DFT results

| crystal | symmetry | system | theory | remark | result | measured |
|---|---|---|---|---|---|---|
| monoclinic Co4HfZrSi4 | C2/m | [001], [010] shear strain component = +1.8% | PBE | - | ⟨dNN⟩ 2.362 angstrom; distance from hafnium to the closest atom in its first coordination shell 2.867 angstrom; maximum first-shell bond length around hafnium 3.051 angstrom | - |
| tetragonal Ge4O5 | I4/m | - | PBE | - | E_form -0.9 eV/atom | - |
| rhombohedral CrMoC2 | R-3m | - | rSCAN | - | mean atomic volume 10 Å3/atom | - |
| cubic Ga4N | P-43m | - | LDA | - | mean atomic volume 15 Å3/atom | - |
| monoclinic Pb7Bi4Se13 | C2/m | -0.5% uniaxial deformation along [100] | PBEsol | - | maximum first-shell bond length around selenium 3.615 angstrom; average Poisson strain 0.177 % | - |
| Si2GeSn | P-4m2 | - | PBEsol | doubtful: the gap is so narrow that the bands may be crossed or inverted | calculated min. direct gap 0.187 eV | - |
| hexagonal LuMn6GaGe5 | P6mm | - | PBE | - | E_form -0.3 eV/atom | - |
| hexagonal InTe | P63/mmc | -0.75% uniaxial deformation along [11-20] | r2SCAN+rVV10 | - | mean atomic volume 36 Å3/atom | unstrained InTe (Fm-3m): volume = 29.22 Å³/atom (diffraction) |
| monoclinic MgMnO2 | C2/m | - | LDA | - | maximum spin magnetic moment on a single atom 4.277 μB | - |
| hexagonal VSiC2 | P63mc | - | PBE | - | near-Fermi-level density of states (DOS, window half-width ≈ 0.2 eV) 0.559 states/eV per atom | - |
| Sr2HfZrO6 | I4/m | - | TPSS | - | E_form -3.4 eV/atom | - |
| rhombohedral BiScO3 | R3c | - | MACE-MPA-0 (machine-learned potential) | - | E_form -2.5 eV/atom | - |
| orthorhombic NbMoN2 | Imm2 | (001) in-plane biaxial strain of +3% | r2SCAN | - | near-Fermi-level density of states (DOS, window half-width ≈ 0.2 eV) 0.369 states/eV per atom; strain energy per atom 41.85 meV/atom; ⟨σ∥⟩ (tension positive) 20.42 GPa | - |
| orthorhombic YScAlN3 | Pmmm | - | PET-MAD-S 1.6+D3(BJ) (machine-learned potential) | - | mean atomic volume 11 Å3/atom | - |
| orthorhombic CuAlCl4 | Cmmm | - | PET-OMat-S (machine-learned potential) | doubtful: it relaxed to a cell whose proportions differ from the given one's by over 8% | E_form -1.2 eV/atom | - |
| cubic CsSrI3 | Pm-3m | - | AM05 | - | G_Hill 6.89 GPa; Young's modulus (Voigt–Reuss–Hill average) 18.17 GPa; elastic constant C11 39.89 GPa; elastic constant C12 5.04 GPa; elastic constant C44 3.28 GPa | - |